DFT-PBE run on cubic manganese disulfide (001) surface in Pa-3, 10.9 Å film finished: work function φ = 4.88 eV
DFT-r2SCAN run on cubic lithium aluminum hydride (110) surface in P-43m, 5.7 Å film finished: computed smallest direct gap = 5.420 eV
DFT-PBEsol run on tetragonal cesium bifluoride, O atom occupying a F lattice site (OF), 1 in 16 (remark: doubtful) finished: maximum site-projected spin moment = 0.717 μB
DFT-PBEsol run on cubic SrTiO3 in Pm-3m finished: a-axis length = 3.896 Å, calculated density = 5.153 g cm⁻³, nearest-neighbor distance averaged over all atoms = 2.109 Å, average distance from Sr to its 12 nearest neighbors = 2.755 Å [experiment: a = 3.9 Å (cubic perovskite, ceramic, 298 K, powder XRD), density = 5.14 g/cm³ (cubic perovskite)]
DFT-PBEsol run on WMoS3O, two-dimensional crystal finished: mixing enthalpy ΔH_mix with respect to WMoO4 and WMoS4 in the same 2D structure = 47.61 meV atom⁻¹
DFT-PBE run on rhombohedral zinc silicon nitride in R3m, Cu atom occupying a Zn lattice site (CuZn), under -1% of biaxial strain in the (0001) plane (on the ordered crystal's own axes), 1 in 7 (remark: doubtful) finished: total spin magnetic moment of the cell = 0.999 μB, maximum site-projected spin moment = 0.324 μB
DFT-PBE run on baddeleyite-type titanium dioxide (001) surface, 7.5 Å film finished: surface energy σ = 0.50 J/m² [experiment: TiO2 (rutile, P42/mnm): mean surface energy = 2.2 J/m² (calorimetry)]
DFT-PBEsol run on HfSe in P-6m2, (11-20) surface, 3.5 Å film finished: work function φ = 4.24 eV
PW91 run on CoFe, (010) film, about 10 Å thick ({110} on the underlying cubic axes), with Ru for the outermost Fe finished: net magnetic moment μ = 1.82 μB per atom
DFT-PBE run on orthorhombic tungsten carbide (001) surface in Cmcm, 5.9 Å film finished: average DOS within approximately ±0.2 eV of the Fermi level = 0.501 states/eV per atom
DFT-r2SCAN run on rhombohedral Mg2Hg2S3Se (11-20) surface in R3m, 4.2 Å film finished: electron affinity = 3.43 eV
DFT-PBEsol run on orthorhombic BaSr4O5 (010) surface in Immm, 5.2 Å film finished: electron affinity = 1.22 eV
DFT-PBEsol run on Ga3AlSb2As2 in P-4m2, Zn substituting for Al, 1 in 4 finished: a-axis length = 4.161 Å, c = 11.88 Å, ⟨d_NN⟩ (dopant site, 4-fold coordination) = 2.577 Å, relative change in volume per atom = -0.562 %
DFT-PBEsol run on cubic AlB3P4 in P-43m finished: maximum phonon frequency at Γ (simulation cell) = 697.8 cm⁻¹, mixing energy relative to BP and AlP in the F-43m structure = 258.5 meV atom⁻¹
DFT-PBEsol run on cubic germanium nitride in I-43d, C atom occupying a N lattice site (CN), 1 in 16 finished: substitutional energy = 2.45 eV
DFT-r2SCAN run on trigonal InAlP2 in P3m1 finished: computed VBM–CBM gap = 1.81 eV [experiment: In0.5Al0.5P (zincblende random alloy, F-43m): smallest direct gap = 2.6 eV (film, low-temperature optical absorption)]
WC run on magnesium oxide (001) surface, 8.4 Å film finished: ionisation energy = 5.23 eV [experiment: MgO (Fm-3m): ionisation energy = 9.1 eV (UPS)]
PBE+D3 run on beta-bismuth monoiodide in C2/m, Sn atom occupying a Bi lattice site (SnBi) (5-fold site), 1 in 12 finished: computed max. energy gap near E_F = 0.343 eV, computed gap between the highest occupied and lowest unoccupied levels = 0.000 eV [experiment: BiI (C2/m): band gap = 0.12 eV (at 316 K, by angle-resolved photoemission, on a single crystal)]
vdW-DF run on monoclinic Ba2LaNbO6 in C2/m, Sr atom occupying a La lattice site (SrLa), 1 in 4 (remark: doubtful: it includes the strain energy of another functional's geometry) finished: substitutional energy = 3.15 eV
DFT-PBEsol run on MnP-type palladium monogermanide finished: average DOS within approximately ±0.4 eV of the Fermi level = 0.281 states/eV per atom
DFT-PBE run on YScInN3, (010) film, about 7 Å thick (on the ordered crystal's own axes) finished: ionisation energy = 3.89 eV
rSCAN run on orthorhombic HfTiZr2Nb2N6 in Amm2 finished: average DOS within approximately ±0.4 eV of the Fermi level = 0.401 states/eV per atom
r2SCAN+rVV10 run on rhombohedral thallium(I) oxide in R-3m, two-dimensional crystal, 2 layers finished: electron affinity = 3.86 eV
DFT (LDA) run on tetragonal titanium nitride in I4/mmm, neutral N vacancy (VN), under +3% of biaxial strain in the (001) plane, 32-atom cell finished: average DOS within approximately ±0.4 eV of the Fermi level = 0.448 states/eV per atom
DFT-PBE run on hcp copper (10-11) surface in P6_3/mmc, 3.9 Å film finished: computed VBM–CBM gap = 0.00 eV [experiment: bulk Cu (phase not stated): band gap = 0 eV (a metal, no gap)]
DFT-PBE run on monoclinic CsRbLu2Se4 (010) surface in C2/m, 4.2 Å film finished: electron affinity = 2.44 eV
WC run on cubic nickel hydride (001) surface in Fm-3m, 11.2 Å film finished: work function φ = 4.92 eV
DFT (LDA) run on hexagonal Ge3Si3N8 in P-6, O atom occupying a N lattice site (ON) (next to 3 Ge), 1 in 16 (remark: doubtful: it includes the strain energy of another functional's geometry) finished: substitutional energy = 0.04 eV
PBE+D3(BJ) run on orthorhombic hafnium nitride chloride in Pmmn, two-dimensional crystal, 1 layer finished: nearest-neighbor distance averaged over all atoms = 2.278 Å, vertical distance between the top and bottom atoms = 5.590 Å, a-axis length = 3.474 Å, b-axis length = 4.115 Å
DFT-PBE run on tetragonal InAlSb2 in P-4m2 finished: average volume per atom = 32.8 Å3/atom
DFT-PBE run on hexagonal mercury sulfide (10-10) surface in P6_3mc, 3.7 Å film finished: electron affinity = 4.91 eV
PBE+D3(BJ) run on hexagonal NbWS4 in P-6m2, neutral antisite Nb on the W sublattice (NbW), 24-atom cell, from the pure elements finished: defect formation enthalpy ΔH_f = -0.70 eV